DFT results

Q: What does GGA-PBEsol give for the strontium lead titanium oxide Sr2PbTiO6 [I4/m, No. 87]?
A: The min. optical phonon freq. at Γ (imag. as negative) is -78.17 cm⁻¹.

Q: What does GGA-PBEsol give for Al3AsSb2 [P3m1, No. 156] (-1% biaxial strain in the (10-10) plane)?
A: The volume is 27 Å³/atom.

Task: estimate the GGA-PBEsol result for the tantalum tungsten molybdenum nitride TaWMo2N2 [P21/m, No. 11] (+3% uniaxial strain along [100], other dimensions held).
Answer: mean NN distance 2.150 angstrom, min. W–1NN distance 2.187 angstrom and longest W bond length in the first coordination shell 2.221 angstrom

Task: estimate the DFT-LDA result for intermetallic MoCu [P-6m2, No. 187] (on the lattice of MoIr).
Answer: mean NN distance 2.719 angstrom and average distance from the Cu site to its 12 nearest neighbors 2.732 angstrom

Q: What does SevenNet-l3i5 (machine-learned potential) give for NiAs-type NiTe [P63/mmc] (-1.5% biaxial strain in the (0001) plane)?
A: The volume is 18 Å³/atom.
Experiment gives unstrained NiTe (P63/mmc) a volume of 18.15 Å³/atom (diffraction).

Q: What does HSE06@PBE give for the lanthanum lutetium aluminum oxide LaLuAl2O6 [I-42m, No. 121] (+1.5% biaxial strain in the (001) plane)?
A: The computed direct band gap is 5.760 eV.

Task: estimate the GGA-PBEsol result for CsBrF [I4/mmm] (+1.5% biaxial strain in the (001) plane, other dimensions held).
Answer: CBM effective mass 1.32 m_0

Q: What does GGA-PBEsol give for AuBiTe2O8 [P2, No. 3] (at 8 GPa)?
A: The unit cell dimension a is 5.221 angstrom, the lattice parameter b is 5.754 angstrom, the c is 5.212 angstrom, the crystallographic density Dx is 8.394 g/cm^3, the mean NN distance is 1.985 angstrom and the min. Au–1NN distance is 2.226 angstrom.